Simulation summary

* orthorhombic NbV (No. 65), biaxially strained by -2.4% in the (010) plane: MACE-MPA-0 (machine-learned potential) volume 16 Å³ per atom
* HfSSe (P63mc): DFT (LDA) volume 22 Å³ per atom
* LaSb2 (Cmcm): CHGNet 0.3.0 (machine-learned potential) (remark: doubtful: it relaxed to a cell whose proportions differ from the given one's by over 8%) volume 30 Å³ per atom
* orthorhombic NaIO2F2 (No. 63): DFT (PBEsol) volume 16 Å³ per atom [experiment: volume 15.43 Å³/atom (293 K, diffraction)]
* cubic Fe5W3 (No. 229): PET-OMat-S (machine-learned potential) volume 13 Å³ per atom
* rhombohedral AuPAsBr (No. 160): PET-OMAD-S+D3(BJ) (machine-learned potential) volume 23 Å³ per atom
* hexagonal Ta6AlSiC4 (No. 187): DFT (r2SCAN) volume 13 Å³ per atom
* trigonal SiC (No. 156), biaxially strained by -3% in the (10-10) plane: EDIP (force field) volume 10 Å³ per atom [experiment: unstrained SiC (R3m): volume 10.33 Å³/atom (diffraction)]
* hexagonal TiO2 (No. 180): DFT (r2SCAN) volume 20 Å³ per atom [experiment: TiO2 (P42/mnm): volume 10.41 Å³/atom (diffraction)]
* Co3Sn2 (R-3m), +3% biaxial strain in the (0001) plane: DFT (PBEsol) volume 15 Å³ per atom
* HfZr2VN4 (P4mm): MACE-MPA-0 (machine-learned potential) volume 11 Å³ per atom
* trigonal Sn2PtS5Se (No. 156): PBE+D3(BJ) volume 21 Å³ per atom
* rhombohedral Ce2CdHgO6 (No. 155), biaxially strained by +1.2% in the (11-20) plane: CHGNet 0.3.0+D3(BJ) (machine-learned potential) volume 16 Å³ per atom
* orthorhombic In2GaAlP4 (No. 25): DFT (PBE) volume 23 Å³ per atom
* Sr2ZrTiO6 (Fm-3m): MACE-MPA-0 (machine-learned potential) volume 13 Å³ per atom
* monoclinic Sc2AlGa3N6 (No. 8): MACE-MPA-0 (machine-learned potential) volume 11 Å³ per atom